| formula | space group | lab value | theory | average volume per atom [Å³/atom] |
|---|---|---|---|---|
| TaReS₄ | Pm | - | PET-OMat-S+D3(BJ) (machine-learned potential) | 17.8 |
| AgTaS₃ | Cmcm | volume = 18.39 Å³/atom (diffraction) | PET-OMAD-S (machine-learned potential) | 17.9 |
| PbGe₂Si₉C₁₂ | P3m1 | - | PBEsol | 11.2 |
| MgZn₂CdO₄ | Pm | - | PBEsol | 12.9 |
| L12 Ni₃Mn | - | volume = 11.60 Å³/atom (diffraction) | MACE-MPA-0 (machine-learned potential) | 11.4 |
| InGaPSb | R3m | - | MACE-MPA-0 (machine-learned potential) | 28.7 |
| WSSe | R3m | - | LDA | 18.3 |
| ordered CdTe₀.₇₅Se₀.₂₅ | P-43m | - | MACE-MPA-0 (machine-learned potential) | 35.0 |